[PBEsol] Cu3Ti-type Cu₃Sn (remark: without LO-TO splitting): highest Γ-point phonon frequency = 224 cm⁻¹
[r2SCAN] Bi₂Te₂O₇ (#12), uniaxial [100] strain of -2% (remark: without LO-TO splitting): highest Γ-point phonon frequency = 719 cm⁻¹
[PBEsol] AgBSe2 (Cc) (remark: without LO-TO splitting): highest Γ-point phonon frequency = 796 cm⁻¹
[MACE-MPA-0 (machine-learned potential)] RhPt₂Si (#12) (remark: without LO-TO splitting): highest Γ-point phonon frequency = 369 cm⁻¹
[r2SCAN] Cd₅Se₂Te₃ (#160) (remark: without LO-TO splitting): highest Γ-point phonon frequency = 187 cm⁻¹
[PBEsol] BaSr₂CaO₄ (#65), under biaxial strain of -2.4% in the (001) plane (remark: without LO-TO splitting): highest Γ-point phonon frequency = 441 cm⁻¹
[PET-OMat-S (machine-learned potential)] Ca₁₀CuAg (#139), under biaxial strain of -2.4% in the (110) plane (remark: without LO-TO splitting): highest Γ-point phonon frequency = 187 cm⁻¹
[r2SCAN] Ni2B (I4/mcm) (remark: without LO-TO splitting): highest Γ-point phonon frequency = 497 cm⁻¹
[PBEsol] AgCuHgGeS₄ (#82) (remark: without LO-TO splitting): highest Γ-point phonon frequency = 361 cm⁻¹
[PET-OMat-S+D3(BJ) (machine-learned potential)] Cd₂Zn₃S₂Te₃ (#160), under biaxial strain of +0.8% in the (0001) plane (remark: without LO-TO splitting): highest Γ-point phonon frequency = 308 cm⁻¹
[HSE06] In₂Ga₄NP₄As (#1), under biaxial strain of +1% in the (100) plane (remark: without LO-TO splitting): highest Γ-point phonon frequency = 538 cm⁻¹
[r2SCAN] Al₂NP (#31) (remark: without LO-TO splitting): highest Γ-point phonon frequency = 636 cm⁻¹
[r2SCAN] B₂PSb (#122) (remark: without LO-TO splitting): highest Γ-point phonon frequency = 753 cm⁻¹
[r2SCAN] BaRhPO₆ (#149) (remark: without LO-TO splitting): highest Γ-point phonon frequency = 751 cm⁻¹
[PBEsol] Ti₃Cu (#223) (remark: without LO-TO splitting): highest Γ-point phonon frequency = 301 cm⁻¹
[PBEsol] rhombohedral barium titanium oxide (remark: without LO-TO splitting): highest Γ-point phonon frequency = 517 cm⁻¹; vs measured: highest zone-centre phonon 522 cm⁻¹ (single crystal, Raman scattering)
[r2SCAN] YLaO3 (R32) (remark: without LO-TO splitting): highest Γ-point phonon frequency = 548 cm⁻¹
[r2SCAN] Ti2Ge (P63/mmc) (remark: without LO-TO splitting): highest Γ-point phonon frequency = 313 cm⁻¹
[PET-OMAD-S+D3(BJ) (machine-learned potential)] CuHg2GaTe3S (Cm), +3.6% biaxial strain in the (001) plane (remark: without LO-TO splitting): highest Γ-point phonon frequency = 295 cm⁻¹
[PET-OMAD-S (machine-learned potential)] Cu2InScO4 (C2/m) (remark: without LO-TO splitting): highest Γ-point phonon frequency = 671 cm⁻¹
[PBEsol] Nb₂Co₃Cu (#166) (remark: without LO-TO splitting): highest Γ-point phonon frequency = 388 cm⁻¹
[PET-OMAD-S (machine-learned potential)] Sc₄Cu₄O₄SSe₃ (#99) (remark: without LO-TO splitting): highest Γ-point phonon frequency = 636 cm⁻¹
[r2SCAN] InAl3P2As2 (R3m), at 6 GPa (remark: without LO-TO splitting): highest Γ-point phonon frequency = 489 cm⁻¹
[PET-OMAD-S (machine-learned potential)] BaAg2Sn2 (I4/mmm), -0.75% biaxial strain in the (100) plane (remark: without LO-TO splitting): highest Γ-point phonon frequency = 161 cm⁻¹